First-principles data

DFT-r2SCAN predicts that MgSi5C5 (P3m1) has a rigidity modulus of 170 GPa and a Young's modulus (Y) of 396 GPa.
DFT-r2SCAN gives ScZr2 (Immm) a rigidity modulus of 29 GPa and a Young's modulus (Y) of 78 GPa.
DFT-r2SCAN predicts that TiTc2Te (Fm-3m) has a rigidity modulus of 99.7 GPa and a Young's modulus (Y) of 260 GPa.
r²SCAN+rVV10 gives CuInHfSe3 (Cmcm) a rigidity modulus of 26 GPa and a Young's modulus (Y) of 66 GPa.
DFT-r2SCAN gives Be2BN (R-3m) a rigidity modulus of 133 GPa and a Young's modulus (Y) of 322 GPa.
DFT-r2SCAN gives Ta2AsTe (P-6m2) a rigidity modulus of 89 GPa and a Young's modulus (Y) of 224 GPa.
DFT-r2SCAN predicts that Ca2Al3O6 (I-43m) has a rigidity modulus of 31 GPa and a Young's modulus (Y) of 77 GPa.
DFT-r2SCAN gives Mg3Bi2 (P42/nmc) a rigidity modulus of 15 GPa and a Young's modulus (Y) of 40 GPa. Measurements on Mg3Bi2 (P-3m1) find a shear modulus of 13.4 GPa (resonant ultrasound spectroscopy) and a Young's modulus of 36 GPa (by resonant ultrasound spectroscopy).
r²SCAN+U+rVV10 predicts that SnMoO2F6 (Amm2) has a rigidity modulus of 43 GPa and a Young's modulus (Y) of 103 GPa.
r²SCAN+rVV10 predicts that In3TaS2 (R3m) has a rigidity modulus of 15 GPa and a Young's modulus (Y) of 41 GPa.
DFT-r2SCAN gives Ti3Cu2O (P4132) a rigidity modulus of 91 GPa and a Young's modulus (Y) of 229 GPa.
r²SCAN+rVV10 predicts that Ca2PbSiO4I2 (P-1) has a rigidity modulus of 18 GPa and a Young's modulus (Y) of 47 GPa.
r²SCAN+rVV10 gives Rb2Sn2S3 (I213) a rigidity modulus of 3 GPa and a Young's modulus (Y) of 7 GPa.
DFT-r2SCAN predicts that Mg2CoRhO6 (R3) has a rigidity modulus of 90 GPa and a Young's modulus (Y) of 235 GPa.
DFT-r2SCAN predicts that Sc18C2O6N9H (Pmmm) has a rigidity modulus of 138 GPa and a Young's modulus (Y) of 333 GPa.
DFT-r2SCAN predicts that Sc3InO6 (Pcca) has a rigidity modulus of 78 GPa and a Young's modulus (Y) of 205 GPa.
DFT-r2SCAN predicts that LiPdH2 (P4/mmm) has a rigidity modulus of 41 GPa and a Young's modulus (Y) of 105 GPa.
r²SCAN+rVV10 gives FeO(OH) (iron oxyhydroxide) (R3m) a rigidity modulus of 36 GPa and a Young's modulus (Y) of 97 GPa.
DFT-r2SCAN predicts that Y2Cu3Zn8Al6 (R-3m) has a rigidity modulus of 73 GPa and a Young's modulus (Y) of 176 GPa.
DFT-r2SCAN gives TaCoSi (F-43m) a rigidity modulus of 126 GPa and a Young's modulus (Y) of 317 GPa.
DFT-r2SCAN gives FeAsP (Pmn21) a rigidity modulus of 145 GPa and a Young's modulus (Y) of 338 GPa.
r²SCAN+rVV10 gives Rb7Na3Er4GeF24 (R3) a rigidity modulus of 18 GPa and a Young's modulus (Y) of 48 GPa.
DFT-r2SCAN gives La2NiGe6 (Cmce) a rigidity modulus of 62 GPa and a Young's modulus (Y) of 151 GPa.
DFT-r2SCAN predicts that LiBa3Nb2O5(BO3)2F (Amm2) has a rigidity modulus of 29 GPa and a Young's modulus (Y) of 80 GPa.
r²SCAN+U gives Pb5Ti5O14 (P1) a rigidity modulus of 33 GPa and a Young's modulus (Y) of 83 GPa.
DFT-r2SCAN predicts that SnAs2 (Pnnm) has a rigidity modulus of 23 GPa and a Young's modulus (Y) of 61 GPa.
DFT-r2SCAN gives GdYH2O2 (I-42d) a rigidity modulus of 77 GPa and a Young's modulus (Y) of 193 GPa.
DFT-r2SCAN predicts that ZnGaON (R3m) has a rigidity modulus of 76 GPa and a Young's modulus (Y) of 199 GPa.
DFT-r2SCAN gives Ca4HoO(BO3)3 (Cm) a rigidity modulus of 45 GPa and a Young's modulus (Y) of 120 GPa.
DFT-r2SCAN gives KYTe2 (R-3m) a rigidity modulus of 19 GPa and a Young's modulus (Y) of 48 GPa.
DFT-r2SCAN gives LiTaNb2HO3 (P4/mmm) a rigidity modulus of 112 GPa and a Young's modulus (Y) of 289 GPa.
DFT-r2SCAN predicts that ThPt15In2Sn2 (P2/m) has a rigidity modulus of 59 GPa and a Young's modulus (Y) of 162 GPa.